Computed values

Cd3AgRu3Co in P4mm; PET-OMat-S (machine-learned potential); mean atomic volume: 16.5 Å³ per atom
rock salt LaN; GGA-PBEsol; mean atomic volume: 18.4 Å³ per atom [experimental value: volume = 18.30 Å³/atom (diffraction)]
LuYMgO4 in I4mm; DFT-LDA; mean atomic volume: 11.2 Å³ per atom
InBP2 in R3m; PW91; mean atomic volume: 18.9 Å³ per atom
MnPd5Ni6 in P4/mmm; MACE-MPA-0 (machine-learned potential); mean atomic volume: 13.1 Å³ per atom
SnPb4S5 in I4/mmm; GGA-PBEsol; mean atomic volume: 25.2 Å³ per atom
Ti3NbSi2Ge2 in Pmmm, at a pressure of 7.5 GPa; GGA-PBEsol; mean atomic volume: 14.4 Å³ per atom
In2AlScN4 in P2/m, +1% (001) biaxial strain; PET-OMAD-S (machine-learned potential); mean atomic volume: 11.3 Å³ per atom
GaScCu2O4 in P-3m1; SevenNet-0+D3(BJ) (machine-learned potential); mean atomic volume: 11.9 Å³ per atom
FeMn2O3 in P2/m, -2.25% (001) biaxial strain; MACE-MPA-0 (machine-learned potential); mean atomic volume: 11.2 Å³ per atom
cubic perovskite SnSrO3; WC; mean atomic volume: 13.6 Å³ per atom [experimental value: SnSrO3 (Pnma): volume = 13.13 Å³/atom (diffraction)]
PbNi2Co2Ge in P3m1; GGA-PBEsol; mean atomic volume: 13.0 Å³ per atom
Ni2GeSi in P2_1, -2.4% (001) biaxial strain; GGA-PBEsol; mean atomic volume: 11.8 Å³ per atom
hexagonal TaB2; GGA-PBE; mean atomic volume: 9.2 Å³ per atom [experimental value: volume = 8.93 Å³/atom (diffraction)]
antifluorite SnK2Cl6; PET-MAD-S 1.6 (machine-learned potential); mean atomic volume: 27.8 Å³ per atom [experimental value: volume = 27.64 Å³/atom (diffraction)]
Ti2CaSrO6 in Imm2; PBE+U; mean atomic volume: 12.1 Å³ per atom
Pt2Co3Ni3 in P4mm; SevenNet-l3i5 (machine-learned potential); mean atomic volume: 12.1 Å³ per atom
Sc3In2N5 in I4/mmm, -3% biaxial strain in the (001) plane; PET-OMat-S (machine-learned potential); mean atomic volume: 11.7 Å³ per atom
NaOH in Pbcm; SevenNet-l3i5 (machine-learned potential); mean atomic volume: 10.1 Å³ per atom [experimental value: NaOH (P21/m): volume = 10.98 Å³/atom (diffraction)]
rhombohedral CsGeBr3 in R3m; r2SCAN meta-GGA; mean atomic volume: 36.4 Å³ per atom
ReNbS2Te2 in Pmn2_1, +2.4% (001) biaxial strain; rev-vdW-DF2; mean atomic volume: 22.6 Å³ per atom
CuAu-I ordered GaInAs2 in P-4m2; GGA-PBE; mean atomic volume: 26.8 Å³ per atom
AgY2KO4 in C2/m, -1.6% (010) biaxial strain; GGA-PBEsol; mean atomic volume: 14.5 Å³ per atom
GaYO3 in C2/m; MACE-MPA-0 (machine-learned potential); mean atomic volume: 13.0 Å³ per atom